DFT results

compound  symmetry  case  functional  remark  result  experiment
trigonal ordered W0.5Mo0.5Se1.5Te0.5  P3m1  antimony-for-tellurium substitution (SbTe) (next to 3 Mo), 1 in every 6 substituted  DFT-PBE  doubtful: it includes the strain energy of another functional's geometry  substitution energy 1.07 eV  -
rhombohedral ordered In0.4Al0.6P0.4As0.6  R3m  -  HSE06@PBE  -  calculated widest gap near the Fermi level 1.663 eV; calculated gap between filled and empty levels 1.663 eV  -
rhombohedral BiI3  -  atomically thin sheet, layer count 3  PBE+D3(BJ)  -  ionization energy 6.35 eV  BiI3 (R-3): ionisation energy = 6 eV (film, ultraviolet photoelectron spectroscopy)
tetragonal HfO2  -  (1 0 0) face, 9.0 Å slab  SevenNet-0 (machine-learned potential)  -  surface energy 1.36 J/m²  -
tetragonal AlScGaN3  I4mm  (1 1 0) face, 4.3 Å slab  DFT-PBEsol  -  electron affinity 2.87 eV  -
rhombohedral PbSnSe2  R-3m  (11-20) face, 8.5 Å slab  HSEsol  -  electron affinity 3.68 eV  -
trigonal ordered ZrS0.5SeTe0.5  P3m1  tantalum-for-zirconium substitution (TaZr) (6-fold site), 1 in every 8 substituted  rVV10  -  substitution energy 1.67 eV  -
orthorhombic MoSeTe  Pmn2_1  -  DFT (r2SCAN)  -  density of states within about 0.4 eV of the Fermi level 0.303 states/eV per atom  -
cubic KBiF6  Ia-3  neutral vacant bismuth site (VBi), 32-atom supercell  DFT-PBE  -  net spin moment of the cell 5 μB; largest spin moment on one atom 0.637 μB  -
orthorhombic NaBiSSe  Pmn2_1  -  DFT-PBE  -  formation energy -0.58 eV per atom  -
BAl2As2Sb  Imm2  (100) surface, 5.8 Å film  TPSS  -  ionization energy 5.13 eV  -
W3MoO12  P4  neutral W vacancy (site 3 of 3), 32-atom cell  DFT-PBE  -  net spin moment of the cell 2 μB; largest spin moment on one atom 0.314 μB  -
MnP-type PdSi  -  antimony-for-silicon substitution (SbSi), 1 in every 16 substituted  PET-OMAD-S (machine-learned potential)  -  substitution energy 0.98 eV  -
NbWS4  P-6m2  neutral Li interstitial, 24-atom cell  GFN1-xTB (tight binding)  -  density of states within about 0.4 eV of the Fermi level 0.397 states/eV per atom  -
monoclinic ordered W0.5Mo0.5Si2  C2/m  (1 0 0) face, 7.9 Å slab  DFT-PBE  -  surface energy 2.34 J/m²  -
rhombohedral ScGaO3  R32  -  SevenNet-l3i5 (machine-learned potential)  -  formation energy -2.63 eV per atom  -
PdNiGe2  Pmn21  (100) surface, 7.0 Å film  DFT-PBE  -  density of states within about 0.2 eV of the Fermi level 0.418 states/eV per atom  -
trigonal LaY  P3m1  -  DFT-PBE  -  density of states within about 0.2 eV of the Fermi level 1.569 states/eV per atom; mean Fermi velocity 2.221 10⁵ m/s; shear modulus (Hill average) 20.22 GPa; Young's modulus (Hill average) 50.16 GPa; elastic constant C11 60.52 GPa; elastic constant C12 22.76 GPa  -
monoclinic ordered Sb2S1.5Te1.5  C2/m  atomically thin sheet, layer count 2  PET-MAD-S 1.6+D3(BJ) (machine-learned potential)  -  cleavage energy 0.31 J/m²  -
rhombohedral InTe  R3m  atomically thin sheet, 1 layer thick  PBE0@PBE  -  calculated band gap 2.87 eV  InTe (P63/mmc): band gap = 1.8 eV (film, 2 layers, scanning tunnelling spectroscopy)
hexagonal MoB2  P6_3/mmc  carbon-for-boron substitution (CB) (site 2 of 3), 1 in every 32 substituted  DFT-PBE  -  lattice constant a 3.013 Å; lattice constant c 14.00 Å; mean distance from the doped site to its 3 nearest neighbours 1.698 Å; change in volume per atom -0.322 %  -
tetragonal LiCoO2  P4/mmm  (1 1 0) face, 8.3 Å slab  DFT-PBE  -  surface energy 0.23 J/m²  -
MgO  Fm-3m  (001) surface, 10.5 Å film  DFT (r2SCAN)  -  mean distance to the nearest neighbour 2.090 Å; distance between the film's outermost nuclei 8.437 Å; shortest distance between two atoms 2.080 Å  -
trigonal Al3PAs2  P3m1  neutral vacant phosphorus site (VP), 24-atom supercell  DFT (r2SCAN)  doubtful: the moment doesn't fit the electron count, so bands are partly filled on this k-mesh  calculated widest gap near the Fermi level 0.365 eV; calculated gap between filled and empty levels 0.000 eV  -